crystal; space group; system; method; remark; cell volume per atom [Å³ per atom]; experiment
orthorhombic ordered Zn0.5Cd0.5Cl2; P2221; -; optB88-vdW; -; 27; -
rhombohedral Ag3Na2KSbP; R3m; -; PET-OMAD-S (machine-learned potential); -; 24; -
orthorhombic ordered Ga0.75Al0.25P0.5Sb0.5; Cmm2; ε_[001] = +4.5%, uniaxial; DFT (r2SCAN); -; 25; -
monoclinic ordered Y2Si1.5Ge0.5O7; Pm; -; DFT (r2SCAN); -; 13; -
orthorhombic AgLuSrSe3; Cmcm; -; r2SCAN+D3(BJ); -; 25; -
tetragonal ordered In0.25Al0.75P; P-4m2; at p = 2 GPa; SCAN+rVV10; -; 21; -
orthorhombic ScOF; Pnma; -; PET-OMAD-S (machine-learned potential); -; 11; ScOF (P21/c): volume 11.46 Å³/atom (diffraction)
tetragonal ordered Hf0.5Ti0.5Au; P4mm; at p = 7.5 GPa; mBEEF; -; 17; -
Pt5GaP; P4/mmm; -4.5% uniaxial strain along [110]; DFT (r2SCAN); -; 15; -
hexagonal SnRh3; P63/mmc; -; DFT (r2SCAN); -; 15; -
monoclinic TiTl2Br6; C2/m; -; PET-MAD-S 1.6 (machine-learned potential); -; 31; -
tetragonal GaCd2CuO4; I-42m; -; DFT-PBEsol; -; 14; -
Si; C2/m; at 2 GPa; DFT-PBEsol; -; 20; Si (Fd-3m) at ambient pressure: volume 20.02 Å³/atom (300 K, diffraction)
monoclinic ordered Ba2Si0.5Ge0.5S2Se2; Pm; ε_[010] = -1.5%, uniaxial; DFT (r2SCAN); -; 29; -
tetragonal ordered Rb0.5K0.5NbO3; I4mm; -; r2SCAN+rVV10; -; 13; -
triclinic Zn2Cd4Se2TeS3; P1; -; PET-MAD-S 1.6 (machine-learned potential); -; 26; -
rhombohedral HfMgO3; R3c; -; DFT-PBEsol; -; 11; -
IrIn2; P-62m; -; DFT (r2SCAN); -; 19; -
monoclinic ordered LaTe0.25Se0.75At; Cm; -; r2SCAN+D3(BJ)-ATM; -; 40; -
orthorhombic Al3AsSb2; Imm2; -; DFT (r2SCAN); -; 27; -
Mg3HgTe4; P-43m; -; TM; -; 33; -
orthorhombic RuMo2; Cmme; -; HISS; -; 15; -
tetragonal Al3Rh2; I4/mmm; -; hybrid DFT (HSE06); -; 14; -
cubic double perovskite NbAlSr2O6; -; -; AM05; -; 12; -
tetragonal Zn3Ga4Ba; P4/mmm; -; hybrid DFT (HSE06); -; 21; -
K2SnH6; P-3m1; -; r2SCAN+SOC; -; 14; -
cubic PbSnCa6NF; F-43m; -; DFT (LDA); -; 22; -
orthorhombic ordered Na0.5K0.5TlBr2; Cmmm; -; MS1; -; 35; -
3R-WS2; R3m; -; GFN1-xTB (tight binding); doubtful: it relaxed to a cell whose proportions differ from the given one's by over 8%; 17; volume 17.74 Å³/atom (diffraction)
tetragonal RuCaO4; I41/a; biaxial ε∥ = +0.5%, (001) plane; DFT-PBEsol; -; 13; -
tetragonal In5AuLa; P4/mmm; -; HISS+SOC; -; 25; -
TaNi2Sn; Fm-3m; -; DFT (LDA); -; 14; -